First-principles data

| formula | space group | case | functional | result | experiment |
|---|---|---|---|---|---|
| Sc$_{6}$TeSe | Amm2 | - | SevenNet-l3i5 (machine-learned potential) | formation energy from the elements -0.7 eV per atom | - |
| Mg$_{2}$NbRh$_{4}$In | P4/mmm | gold on the rhodium site (Au$_{\mathrm{Rh}}$), 1-in-16 replacement | PBEsol | density of states within about 0.4 eV of the Fermi energy 0.461 states/eV per atom | - |
| Pt2Zn3Sn2 | P63/mmc | Ag substituting for Zn (9-fold site), 1 in 18 | PBEsol | density of states within about 0.4 eV of the Fermi energy 0.285 states/eV per atom | - |
| VPd$_{2}$Au$_{2}$(110) surface | I4/mmm | 7.8 Å thin film | r2SCAN+SOC | density of states within about 0.2 eV of the Fermi energy 0.664 states/eV per atom | - |
| Rh5Cu | C2/m | (010) surface, 7.5 Å film | BLYP | density of states within about 0.2 eV of the Fermi energy 1.776 states/eV per atom | - |
| Ni$_{2}$AuCuSn$_{4}$ | P$\bar{3}$m1 | zinc on the tin site (Zn$_{\mathrm{Sn}}$) (next to 3 Cu and 3 Ni), 1-in-16 replacement | HSE06 | density of states within about 0.4 eV of the Fermi energy 0.343 states/eV per atom | - |
| HfTa$_{3}$V$_{4}$C$_{8}$ | Pm | - | HSE06 | density of states within about 0.4 eV of the Fermi energy 0.318 states/eV per atom | - |
| potassium difluoroiodate | Pca2$_{1}$ | - | r2SCAN | formation energy from the elements -1.6 eV per atom | formation enthalpy -876.5 kJ/mol, or -1.514 eV/atom (298 K, solution calorimetry) |